Ra3Ru2O7 [I4/mmm] by r2SCAN (remark: the magnetic order is undecided) => maximum local magnetic moment 1.18 μ_B, saturation magnetization 0.27 T, abs(P(EF)) 71 %, energy gain of the FM state over the most stable alternative spin configuration 0.0 meV per magnetic atom
NaTiSi2O6 [C2/c] by r2SCAN (remark: the magnetic order is undecided) => maximum local magnetic moment 0.69 μ_B, saturation magnetization 0.11 T, energy gain of the FM state over the most stable alternative spin configuration 0.0 meV per magnetic atom
monoclinic CuGe₃S₈F₄₈ [C2/m, No. 12] by r²SCAN+rVV10 (remark: the magnetic order is undecided) => maximum local magnetic moment 0.52 μ_B, saturation magnetization 0.01 T, energy gain of the FM state over the most stable alternative spin configuration 0.0 meV per magnetic atom
Ni6InTe2 [I4mm] by r2SCAN (remark: the magnetic order is undecided) => maximum local magnetic moment 0.26 μ_B, saturation magnetization 0.00 T, abs(P(EF)) 0.00 %, energy gain of the FM state over the most stable alternative spin configuration 0.0 meV per magnetic atom
1T-NiLi₂O₂ by r²SCANh (remark: the magnetic order is undecided) => maximum local magnetic moment 1.68 μ_B, saturation magnetization 0.00 T, energy gain of the FM state over the most stable alternative spin configuration -1 meV per magnetic atom
CrSi28C3 [I-43m] by B3LYP => maximum local magnetic moment 3.11 μ_B, saturation magnetization 0.00 T
hexagonal LaMnNi₄ intermetallic [P6̄m2, No. 187] by r2SCAN => maximum local magnetic moment 3.57 μ_B, saturation magnetization 0.66 T, abs(P(EF)) 56 %, energy gain of the FM state over the most stable alternative spin configuration 81 meV per magnetic atom; vs measured: LaMnNi4 (alloy, P6/mmm): ordered moment 3.25 μB (for Mn, 30 K, neutron powder diffraction)
orthorhombic perovskite VNdO₃ by r²SCAN+U+rVV10 (remark: 4f moments left out) => maximum local magnetic moment 1.47 μ_B, saturation magnetization 0.00 T, energy gain of the FM state over the most stable alternative spin configuration -18 meV per magnetic atom